First-principles data

Formula  Space group  System  Functional  Remark  Result  experimental value
Sr2CaSnTe2Se2  P2/m  +3.6% shear, axes [001] and [010]  MACE-MPA-0 (machine-learned potential)  -  strain energy 3.073 meV per atom; σ_shear 0.838 GPa  -
CdPb2Se3  P-3m1  lattice fixed to that of MgPb2Se3  vdW-DF-cx  -  calculated band gap E_g 0.29 eV  -
SnGeSi3  R3m  -  DFT (PBEsol)  without LO-TO splitting  top zone-centre optical mode 463 cm^-1  -
TaPd2  I4/mmm  -  TM  -  mean atomic volume 15.7 Å^3/atom  TaPd2 (Immm): volume 15.36 Å³/atom (diffraction)
TaSi  Pnma  uniaxial [001] strain of +0.5%  r2SCAN meta-GGA  -  wavenumber of the lowest-lying optical phonon at the Brillouin zone centre (negative if imaginary) 98.65 cm^-1  -
SrThBr6  C2/m  -  TASK  doubtful  hole conductivity effective mass (directional harmonic mean) 2.934 m_0  -
MgSnS2  R-3m  under 2 GPa  r2SCAN meta-GGA  -  mean atomic volume 20.6 Å^3/atom  -
SrZnTeO5  C2/c  -  HSE06 hybrid DFT  -  calculated band gap E_g 3.69 eV  -
Ag5Sn  R32  -  DFT-LDA  -  mean atomic volume 17.2 Å^3/atom  -
Cs2Rb2Au2AsP  Pm  -  r2SCAN meta-GGA  doubtful  relative permittivity ε_r (electronic contribution, averaged over directions) 6.111; n_avg (long-wavelength limit, mean over directions) 2.472  -
KInCl3  R3  -0.5% equibiaxial strain in (0001)  DFT (PBEsol)  -  strain energy 0.115 meV per atom; average in-plane stress (σ_xx + σ_yy)/2 (tensile > 0) -0.118 GPa  -
Ag2InGaTeSe3  P1  -  r2SCAN meta-GGA  -  hole conductivity effective mass (directional harmonic mean) 0.206 m_0; largest normal-mode wavenumber at the simulation cell's Brillouin-zone center 230.9 cm^-1; Ag2In2TeSe3–Ag2Ga2TeSe3 mixing energy (C2 endmembers as reference) 0.876 meV per atom  -